An yttrium dopant on a barium site (Y_Ba) in Ba₂SrMgO (P4/mmm) (1 in 12) was studied in r2SCAN meta-GGA, where its lattice constant a equals 5.664 Å, its lattice constant c equals 5.110 Å, its mean distance from the doped site to its 2 nearest neighbours equals 2.246 Å and its change in volume per atom equals -1.637 %. Within HISS, a neutral Pt-on-Y antisite in SrYPt2P2 (P-3m1) (24-atom cell) is found to have a density of states within about 0.4 eV of the Fermi level of 0.229 states/eV per atom. Sr₂ZnGa₂ (C2/m) was studied in r2SCAN meta-GGA, where its bulk modulus equals 38 GPa. An atomically thin sheet of WMoS₃Te (Cm) (1 layer) was studied in DFT-LDA (remark: doubtful: it includes the strain energy of another functional's geometry), where its formation energy equals -0.79 eV/atom. As measured, bulk MgTe (F-43m) has a band gap of 3.5 eV (quoted in the Experimental column of Table 1). Within r2SCAN meta-GGA, the MgTe(010) surface (Pmmn) (7.0 Å film) is found to have a calculated smallest direct gap of 2.696 eV. Within r²SCAN-L, the (10-10) surface of Mg3Y3CuZn2 (P-62m) (19.2 Å film) (remark: doubtful: it includes the strain energy of another functional's geometry) is found to have a surface energy of 1.25 J/m2. When bulk RuO2 (phase not stated) is measured, the band gap is 0 eV (metallic, no gap). Within HSE06 hybrid DFT, the RuO₂(100) surface (C2/m) (6.9 Å film) is found to have a calculated band gap of 0.00 eV. Within r2SCAN meta-GGA, SrZnC₂N₄ (P2₁/m) is found to have a lattice constant a of 3.602 Å, a lattice constant b of 6.367 Å and a lattice constant c of 10.14 Å. A slab model of the (100) surface of CrCo₅ (about 7 Å thick ({110} on the underlying cubic axes), with Fe for the outermost Co) was studied in DFT-LDA (remark: doubtful), where its density of states within about 0.2 eV of the Fermi level equals 1.422 states/eV per atom, its spin polarisation near the Fermi level equals -40.52 % and its largest spin moment on one atom equals 2.498 μB. Within r2SCAN meta-GGA, neutral interstitial oxygen (Oᵢ) in Sr₂LuWO₆ (C2/m) (30-atom cell, from the pure elements) is found to have a formation energy of -3.16 eV. Within r²SCAN0, Ra₂TeH₂ (I4/mmm) is found to have a volume of 29.3 Å³/atom. Within GGA-PBEsol, RbLiSnCl₆ (P312) (remark: doubtful) is found to have a hole mass (harmonic mean over directions) of 5.495 m_e. A slab model of the (001) surface of SrS (about 15 Å thick, with Zn for the outermost Sr) was studied in LAK, where its ionization energy equals 6.85 eV. A carbon dopant on a nitrogen site (C_N) (next to 5 In and 1 Sc) in ScInN₂ (Pmma) (1 in 16) was studied in HSE06 hybrid DFT, where its substitution energy equals 3.49 eV. Neutral antisite gallium on the aluminum sublattice (Ga_Al) (site 3 of 3) in Co₆GaAl₅ (Cmmm) (36-atom cell) was studied in GGA-PBEsol (remark: doubtful: the average over energy may be far from the value at the Fermi level itself, and can even change the other way), where its density of states within about 0.4 eV of the Fermi level equals 0.528 states/eV per atom. Within optB86b-vdW, As substituting for Sn (site 2 of 2) in Sn3Te4 (R-3m) (1 in 12) is found to have a density of states within about 0.4 eV of the Fermi level of 0.497 states/eV per atom. An indium dopant on a nickel site (In_Ni) in Cr3Si-type V₃Ni (1 in 8) was studied in r²SCAN+rVV10, where its density of states within about 0.4 eV of the Fermi level equals 1.260 states/eV per atom. Within r2SCAN meta-GGA, BaSi2 (R-3m) is found to have a density of states within about 0.4 eV of the Fermi level of 0.291 states/eV per atom. Within WC, the La₄PdNi(101) surface (P4/mcc) (9.5 Å film) (remark: doubtful: it includes the strain energy of another functional's geometry) is found to have a surface energy of 1.06 J/m2. Within r2SCAN meta-GGA, a neutral Si vacancy (next to 3 Hf and 3 Mo) in Hf3MoC2Si2 (P3m1) (32-atom cell) is found to have a density of states within about 0.4 eV of the Fermi level of 0.348 states/eV per atom. Measurements on undoped SiO2 (quartz, P3121) find a band gap of 9.0 eV (approximate). Within r²SCAN+D3(BJ)-ATM, a sodium dopant on a silicon site (Na_Si) in α-quartz SiO₂ (P3₂21) (16.7% Na) (remark: doubtful: the cell's symmetry or starting geometry may have kept it from a lower structure) is found to have a calculated widest gap near the Fermi level of 4.285 eV and a calculated gap between filled and empty levels of 0.000 eV. the LuBiO₂(11-20) surface (R-3m) (6.8 Å film) was studied in MACE-MPA-0 (machine-learned potential), where its surface energy equals 1.02 J/m2. An atomically thin sheet of MnPt₃O₈ (R-3m) (2 layers) was studied in GAM (remark: not the ground state), where its largest spin moment on one atom equals 3.192 μB. SrBiO₂Br (P2₁/m) was studied in HSE12, where its calculated band gap equals 4.96 eV. A neutral iron vacancy (V_Fe) in FeIrGa (P-62m) (27-atom cell, from the pure elements) was studied in HSE06 hybrid DFT (remark: doubtful: it includes the strain energy of another functional's geometry), where its formation energy equals 1.67 eV. Sb substituting for Ge in Mg2AgGeTe4 (I-42m) (1 in 5) was studied in r²SCAN+SOC, where its density of states within about 0.4 eV of the Fermi level equals 0.263 states/eV per atom. the Pt₂Pd₈Bi(100) surface (C2/m) (13.8 Å film) was studied in DFT-LDA, where its density of states within about 0.2 eV of the Fermi level equals 1.289 states/eV per atom. Within DFT-LDA, the Y₃Sc₂(11-20) surface (R-3m) (3.4 Å film) is found to have a work function of 3.19 eV. Within r²SCAN+SOC, Ti₄PdS₈ (I-4m2) (remark: doubtful: it includes the strain energy of another functional's geometry) is found to have a formation energy of -1.40 eV/atom. Within LAK, Zr₃Pt₄Si₄ (Immm) is found to have a density of states within about 0.4 eV of the Fermi level of 0.288 states/eV per atom. Within HSE06 hybrid DFT, a tellurium dopant on a selenium site (Te_Se) (site 2 of 2) in Hg₄SSe₃ (Pmn2₁) (1 in 12) (remark: doubtful: the k-mesh, or the interpolation on it, may be too coarse) is found to have a calculated widest gap near the Fermi level of 0.270 eV. Within GAM, the K₂LiGaAs₂(110) surface (Cmce) (14.4 Å film) is found to have an ionization energy of 3.28 eV.